crystal & symmetry & method & theoretical E$_{gap}$ [eV] & observed \\
\hline
Mg3Co2O6 & C2/m & HSE06 hybrid DFT & 3.91 & - \\
rhombohedral Ca2 Cl1 P1 & R$\bar{3}$m & r²SCAN+rVV10 & 1.71 & - \\
KSO3Cl & P21/m & r²SCAN+rVV10 & 5.01 & - \\
orthorhombic Pt1 Sc1 Zr1 & Fmmm & r2SCAN meta-GGA & 0.00 & - \\
triclinic H4 Mg7 O24 P6 & P$\bar{1}$ & DD-r²SCANH & 9.72 & - \\
cubic As2 Bi2 O12 Si3 & I2$_{1}$3 & r2SCAN meta-GGA & 4.64 & - \\
rhombohedral CdCl$_{2}$ (cadmium(II) chloride) & R$\bar{3}$m & evGW0 & 5.90 & band gap 6.4 eV (single crystal, near-normal-incidence reflectance) \\
tetragonal B1 O4 Pa1 & I4$_{1}$/amd & r2SCAN meta-GGA & 2.97 & - \\
monoclinic Ge3 In4 O14 Ti1 & P2$_{1}$ & HSE06 hybrid DFT & 3.25 & - \\
rhombohedral Hg2 In1 O6 Ta1 & R$\bar{3}$ & r²SCAN+rVV10 & 1.56 & - \\
monoclinic Cs1 In1 S3 & P2$_{1}$/c & HSE06 hybrid DFT & 3.22 & - \\
cubic Li1 O3 Pa1 & Pm$\bar{3}$m & r2SCAN meta-GGA & 3.32 & - \\